Simulation summary

1. HfTiO$_4$ (I$\bar{4}$m2, No. 119): PBEsol hole mass (harmonic mean over directions) 2.583 m_e
2. Al$_4$P$_3$Sb (Cm, No. 8), +2.4% shear strain between [010] and [001]: WC hole mass (harmonic mean over directions) 0.275 m_e, energy relative to the unstrained cell 1.782 meV/atom, shear stress 1.046 GPa
3. GeBiSb$_3$Te$_7$ (P3m1, No. 156): r²SCAN hole mass (harmonic mean over directions) 0.090 m_e
4. Sn$_4$ZrSe$_{10}$ (P$\bar{3}$m1, No. 164): PBE+D3(BJ) (remark: doubtful: the gap is so narrow that the bands may be inverted) hole mass (harmonic mean over directions) 0.474 m_e
5. Na2ThF6 (P-62m): PBEsol hole mass (harmonic mean over directions) 2.502 m_e, shear modulus (Hill average) 22.75 GPa, Young's modulus (Hill average) 59.94 GPa, elastic constant C11 72.22 GPa, elastic constant C12 42.24 GPa
6. SnMgO$_2$ (P4/nmm, No. 129): rev-vdW-DF2 hole mass (harmonic mean over directions) 0.724 m_e
7. Sr2ZrGeO6 (Fm-3m): LDA (remark: doubtful) hole mass (harmonic mean over directions) 1.171 m_e
8. La$_2$ScGaO$_6$ (P4/mmm, No. 123): PBEsol (remark: doubtful) hole mass (harmonic mean over directions) 1.020 m_e
9. MgCd$_2$ZnS$_4$ (P3m1, No. 156), +2% uniaxial strain along [1-100], other dimensions held: r²SCAN hole mass (harmonic mean over directions) 0.531 m_e, energy relative to the unstrained cell 2.256 meV/atom, uniaxial stress, positive in tension 1.760 GPa
10. Ta$_2$O$_5$ (Cm, No. 8), +1.6% uniaxial strain along [001]: PBE hole mass (harmonic mean over directions) 2.282 m_e, energy relative to the unstrained cell 2.741 meV/atom, uniaxial stress, positive in tension 4.384 GPa
11. 3R-MoSe$_2$, +0.75% biaxial strain in the (0001) plane: PBE+D3(BJ) hole mass (harmonic mean over directions) 0.830 m_e, energy relative to the unstrained cell 1.376 meV/atom, mean in-plane stress, positive in tension 1.594 GPa; vs experiment: MoSe2 (phase not stated): hole mass = 0.67 m_e (monolayer, spin-resolved, lighter of two spin-split valence bands)
12. 3R-WS2 (R3m), -2.25% biaxial strain in the (0001) plane: PBEsol+D3(BJ) hole mass (harmonic mean over directions) 0.645 m_e, energy relative to the unstrained cell 17.75 meV/atom, mean in-plane stress, positive in tension -7.966 GPa; vs experiment: WS2 (single-layer 2H, P63/mmc): hole mass = 0.45 m_e (monolayer, doped, 85 K, ARPES)
13. 3R-MoSSe (R3m, No. 160), +2% biaxial strain in the (0001) plane: GLLB-SC hole mass (harmonic mean over directions) 0.650 m_e
14. Si6GeC5 (P31m), +3% uniaxial strain along [11-20]: r²SCAN hole mass (harmonic mean over directions) 0.512 m_e, uniaxial stress, positive in tension 11.46 GPa
15. PbSnO$_2$, atomically thin sheet, +1% uniaxial strain in its plane, at right angles to a shortest lattice vector: MS2 hole mass (harmonic mean over directions) 4.015 m_e
16. In$_2$AlN$_3$ (Immm, No. 71): mBJ hole mass (harmonic mean over directions) 0.623 m_e
17. CdZn$_2$Te$_3$ (P3m1, No. 156), +2% uniaxial strain along [1-100]: r²SCAN hole mass (harmonic mean over directions) 0.241 m_e, energy relative to the unstrained cell 2.083 meV/atom, uniaxial stress, positive in tension 1.091 GPa
18. GaAlO$_3$ (Cm, No. 8), +0.8% biaxial strain in the (001) plane: PBE hole mass (harmonic mean over directions) 4.517 m_e, energy relative to the unstrained cell 1.259 meV/atom, mean in-plane stress, positive in tension 2.756 GPa
19. Sb2SSeI2, sheet: PBE+D3 hole mass (harmonic mean over directions) 2.315 m_e
20. SnGeO4 (Cmmm): PBE hole mass (harmonic mean over directions) 1.418 m_e
21. KSc$_2$AgTe$_4$ (P2/m, No. 10): PBEsol hole mass (harmonic mean over directions) 0.236 m_e
22. AgGaSeS (I2$_1$2$_1$2$_1$, No. 24), -3% biaxial strain in the (001) plane, other dimensions held: PBEsol hole mass (harmonic mean over directions) 0.261 m_e, energy relative to the unstrained cell 20.91 meV/atom, mean in-plane stress, positive in tension -5.076 GPa
23. YAlN2 (P-6m2): PBEsol+SOC (remark: doubtful) hole mass (harmonic mean over directions) 0.947 m_e
24. SnSiO4 (P2), +2% uniaxial strain along [010], other dimensions held: mBJ hole mass (harmonic mean over directions) 7.369 m_e
25. Li$_2$Co$_3$NbO$_8$ (R$\bar{3}$m, No. 166), -3% uniaxial strain along [1-100], other dimensions held: PBE (remark: doubtful) hole mass (harmonic mean over directions) 2.488 m_e
26. cubic perovskite PbTiO$_3$: PBEsol hole mass (harmonic mean over directions) 0.414 m_e, shear modulus (Hill average) 98.88 GPa, Young's modulus (Hill average) 252.8 GPa, elastic constant C11 318.3 GPa, elastic constant C12 126.0 GPa; vs experiment: C11 = 234 GPa (cubic paraelectric, 783 K); PbTiO3 (P4mm): Young's modulus = 81 GPa (298 K)
27. GeSe, atomically thin sheet: WC hole mass (harmonic mean over directions) 0.201 m_e
28. Na$_3$YF$_6$ (Fm$\bar{3}$m, No. 225): r²SCAN (remark: doubtful) hole mass (harmonic mean over directions) 4.459 m_e
29. HfSn$_2$SiO$_8$ (Cmmm, No. 65), +3% biaxial strain in the (001) plane, other dimensions held: PBE hole mass (harmonic mean over directions) 2.098 m_e, energy relative to the unstrained cell 23.39 meV/atom, mean in-plane stress, positive in tension 9.830 GPa
30. Sr$_2$HfZrO$_6$ (Pmm2, No. 25), at 6 GPa: optB88-vdW (remark: doubtful) hole mass (harmonic mean over directions) 1.232 m_e
31. Pb$_2$GaNbO$_6$ (P4/mmm, No. 123), +1% biaxial strain in the (100) plane, other dimensions held: PBE hole mass (harmonic mean over directions) 0.491 m_e
32. Li$_2$TaNbO$_6$ (C2, No. 5), +2% biaxial strain in the (100) plane: r²SCAN (remark: doubtful) hole mass (harmonic mean over directions) 1.551 m_e